First-principles data

Calculations on hexagonal perovskite CsMgCl₃ (-3% biaxial strain in the (0001) plane) with LDA yield a volume of 23.7 Å³/atom.

Calculations on WTaS₃Te [P3m1] with PBE+D3(BJ) yield a volume of 19.1 Å³/atom.

With MACE-MPA-0 (machine-learned potential), we obtain for Fe2NiB3 [Cmcm] a volume of 7.8 Å³/atom.

Calculations on HfZrN₂ [P4/mmm] (+3% biaxial strain in the (001) plane) with PBE yield a volume of 12.5 Å³/atom.

Calculations on PbZrO₂Br₂ [P4mm] with PBE+rVV10L yield a volume of 20.9 Å³/atom.

Calculations on Ga₂PAs [Pmn2₁] (+2% biaxial strain in the (001) plane) with PBEsol yield a volume of 21.8 Å³/atom.

With PET-OMat-S (machine-learned potential), we obtain for TiMo₃C₄ [P3m1] a volume of 12.1 Å³/atom.

With PBE, we obtain for HfTi3Si2Ge2 [Pm] a volume of 16.2 Å³/atom.

With PBE, we obtain for BaPbZr₂O₆ [Pmm2] (+2% biaxial strain in the (001) plane) a volume of 15.5 Å³/atom.

Calculations on Sn₃HfF₁₀ [Pmmm] with PET-OMAD-S (machine-learned potential) yield a volume of 13.3 Å³/atom.

With r²SCAN, we obtain for HfSnS₄ [Cm] a volume of 25.8 Å³/atom.

With optB88-vdW, we obtain for TaSbO₅ [I4mm] a volume of 19.2 Å³/atom.

Calculations on MoVS2Se2 [P3m1] with PBE+D3(BJ) yield a volume of 18.1 Å³/atom.

With PBE+U, we obtain for V₂Bi₂Ga₂O₉ [Pbam] a volume of 14.1 Å³/atom.

With PBE, we obtain for Co₃Al₉Si [P6₃/mmc] a volume of 13.8 Å³/atom.

Calculations on InAlO₃ [Cc] (+1.5% uniaxial strain along [010]) with PBE yield a volume of 15.5 Å³/atom.

With PET-OMat-S (machine-learned potential), we obtain for Si₂GeO₆ [C222] (+0.8% uniaxial strain along [100]) a volume of 14.9 Å³/atom.

With PBEsol, we obtain for CuAlTi₂O₆ [R3] (-1.2% biaxial strain in the (0001) plane) a volume of 9.6 Å³/atom.

With PET-OMAD-S (machine-learned potential), we obtain for SnGe₃Si₂N₈ [Pm] a volume of 12.3 Å³/atom.

With PBEsol, we obtain for TaNbO₅ [Pmn2₁] (+3% biaxial strain in the (001) plane) a volume of 14.3 Å³/atom.

Calculations on PbCdSSe [P63mc] (-0.75% uniaxial strain along [0001]) with PBE yield a volume of 29.5 Å³/atom.

Calculations on Na₂NbPO₆ [R32] with PBE yield a volume of 15.2 Å³/atom.

With EAM (force field), we obtain for TiNiAl₂ [Fm3̄m] (at 4.5 GPa) a volume of 14.9 Å³/atom.

With PET-OMat-S (machine-learned potential), we obtain for cristobalite-type BAsO₄ (+3% biaxial strain in the (001) plane) a volume of 12.5 Å³/atom. Measurements on unstrained BAsO4 (I-4) find a volume of 11.26 Å³/atom (diffraction).